In the lab, GeS2 (I-42d) shows a volume of 22.88 Å³/atom (diffraction). When GeS2 (space group P4_2/nmc, no. 137) is calculated with PBE+D3(BJ), the volume per atom is 21.9 Å³ per atom. We ran PET-MAD-S 1.6 (machine-learned potential) on Ga3Al3Sb3Bi2As (space group Cm) and found that its Hill shear modulus is 29.27 GPa, its VRH Young's modulus is 73.39 GPa, its highest zone-center phonon frequency of the computed cell is 329.9 cm^-1 and its ΔE_mix vs. R3m GaAlSbBi and R3m GaAlSbAs is -0.042 meV atom⁻¹. We ran PBE on a substitutional P impurity at the C site (3-fold site) in Al3C3Ti (space group P6_3/mmc, no. 194) (1 in 18) and found that its density of states N(E) averaged over approximately E_F ± 0.4 eV is 0.240 states/eV per atom. When AlTi (space group P4/nmm, no. 129) is calculated with EAM (force field) (remark: doubtful: it relaxed to a cell whose proportions differ from the given one's by over 8%), the volume per atom is 16.6 Å³ per atom.